First-principles data

ordered GeZr₀.₅Ti₀.₅O₃ (P4/mmm), under an applied pressure of 8 GPa; DFT (LDA); volume: 11.8 Å³/atom
Fe5Ag5C2 (F-43m); DFT-PBE; calculated band gap on the k-point mesh, which may exceed the true gap (0 if below 0.1 eV): 0.00 eV
BiAlS₃ (bismuth aluminum sulfide) (R3c); DFT-PBEsol; a: 6.620 angstrom; c-axis length: 16.55 angstrom; density: 5.269 g/cc; average nearest-neighbor distance ⟨dNN⟩: 2.458 angstrom; min. Al–1NN distance: 2.386 angstrom; longest Al–X distance (X = first-shell neighbor): 2.488 angstrom
CaCo2P2 (I4/mmm); DFT-PBE; DOS within ~0.2 eV of EF: 0.540 states/eV per atom; spin polarization near the Fermi level: 28.38 %; largest local spin magnetic moment μ_spin: 0.524 μ_B [experimental value: ordered moment = 0.32 μB (collapsed tetragonal, powder, for Co, neutron diffraction)]
Zn₃SeTe₂ (P3m1), -2% (0001) biaxial strain; SevenNet-0 (machine-learned potential); E(ε) − E(0): 5.853 meV/atom; average of the two in-plane principal stresses (tension taken as positive): -1.724 GPa
Ti (Fm-3m); DFT-PBE; C44: 55.88 GPa; ν_VRH: 0.365; isotropic aggregate VP: 5.753 km s⁻¹; vt (polycrystal): 2.651 km s⁻¹; Debye characteristic temperature from elastic data: 342.4 K [experimental value: Ti (P63/mmc): Poisson's ratio = 0.321 (isotropic), longitudinal speed of sound = 6.05 km/s (iodide titanium crystal bar), transverse speed of sound = 3125 m/s (298 K); Ti (hcp, P63/mmc): Debye temperature = 430 K]
PdCdSi (Fmmm); DFT-PBEsol; volume: 16.7 Å³/atom
ordered Cd₀.₅Zn₀.₅S (P3m1), -0.5% (0001) biaxial strain; HSE06@PBE; calculated minimum direct band gap: 2.347 eV
ordered Ba₀.₅Ca₀.₅MnBi₂ (P4mm), +2% (100) biaxial strain; DFT-PBE (remark: not the ground state); calculated Eg: 0.00 eV
ordered Mg₀.₅Zn₀.₅O (P3m1); DFT (LDA); calculated Eg: 1.79 eV [experimental value: Mg0.5Zn0.5O (alloy): band gap = 4.5 eV (film, metastable solid solution)]
L12 FeNi3 (Pm-3m); DFT-r2SCAN; volume: 10.9 Å³/atom [experimental value: volume = 11.14 Å³/atom (diffraction)]
ordered Sc₀.₇₅Al₀.₂₅N (P6̄m2); DFT-PBE; volume: 12.8 Å³/atom
ordered W₀.₅Mo₀.₅Co₃ (P6̄m2), +0.5% (0001) biaxial strain; DFT-PBEsol; a: 5.076 angstrom; c-axis length: 4.032 angstrom; density: 11.69 g/cc; average nearest-neighbor distance ⟨dNN⟩: 2.477 angstrom; min. W–1NN distance: 2.520 angstrom; longest W–X distance (X = first-shell neighbor): 2.538 angstrom
MnFePd3Ni3 (P-4m2); DFT (LDA); calculated Eg: 0.00 eV
2H-WS₂ (P6₃/mmc); DFT (LDA); frequency of the lowest Γ-point optical mode (negative values denote imaginary frequencies): 31.71 cm-1
MnZnAl₄Te₈ (manganese zinc aluminum telluride) (C2), +1% (001) biaxial strain; MACE-MPA-0 (machine-learned potential); E(ε) − E(0): 1.074 meV/atom; average of the two in-plane principal stresses (tension taken as positive): 0.530 GPa
Ba₂AsTaO₆ (P4/mmm); DFT-r2SCAN; DOS within ~0.2 eV of EF: 0.049 states/eV per atom
ordered W₀.₅Mo₀.₅O₃ (P2₁/m), +3% (001) biaxial strain; PET-MAD-S 1.6 (machine-learned potential); E(ε) − E(0): 17.96 meV/atom; average of the two in-plane principal stresses (tension taken as positive): 6.607 GPa
Co-Ni-Fe compound CoNi₂Fe₃ (P3m1); DFT-PBE; DOS within ~0.2 eV of EF: 0.813 states/eV per atom; spin polarization near the Fermi level: -63.37 %; largest local spin magnetic moment μ_spin: 2.645 μ_B
ilmenite-type ZnSiO3 (R-3); DFT-r2SCAN; ΔE relative to Imm2: -85.49 meV/atom
LiNiGa2 (Fm-3m); DFT-PBEsol (remark: without LO-TO splitting); top zone-centre optical mode: 428 cm-1
Janus SnSSe; PET-OMat-S+D3(BJ) (machine-learned potential); C44: 9.40 GPa
ScTaC2 (P4/mmm); PET-OMAD-S (machine-learned potential); energy per atom referenced to the R3̄m atomic arrangement: 52.25 meV/atom
ordered Sn₀.₅Ge₀.₅Te₂ (P3̄m1); r²SCAN+rVV10; calculated Eg: 0.00 eV
orthorhombic KNbO₃, +2.25% shear, axes [100] and [010]; DFT-PBE; E(ε) − E(0): 1.797 meV/atom; shear stress: 1.909 GPa
ordered Ge₀.₂Si₀.₈C (R3m); DFT-PBEsol; orientationally averaged effective hole mass (harmonic average): 0.595 m_0
ordered Ge₀.₆₂₅Si₀.₃₇₅ (P3m1); GFN1-xTB (tight binding); calculated Eg: 0.15 eV
CsGdHgSe₃ (cesium gadolinium mercury selenide) (Cmcm); PBE+U; a: 4.346 angstrom; cell length b: 16.38 angstrom; c-axis length: 11.25 angstrom [experimental value: a = 4.238, b = 15.73, c = 11.011 Å (153 K, diffraction, on the paper's own axes)]
Mo2Se3Te (P3m1); GW (G₀W₀@PBE) (remark: doubtful); calculated Eg: 0.90 eV [experimental value: Mo2Se3Te (alloy, P63/mmc): optical gap = 1.42 eV (1 layer, photoluminescence peak)]
Ba₃RuMn₂O₉ (barium ruthenium manganese oxide) (Cm); DFT-r2SCAN; total magnetic moment per atom: 0.13 μB/atom
Bi3AsSeTe5 (Cm), on the lattice of Bi3SbSeTe5; HSE06@PBE; calculated minimum direct band gap: 0.994 eV
CoNi3Ge2O8 (Pmc21); PBE+U; a: 6.046 angstrom; cell length b: 4.952 angstrom; c-axis length: 10.36 angstrom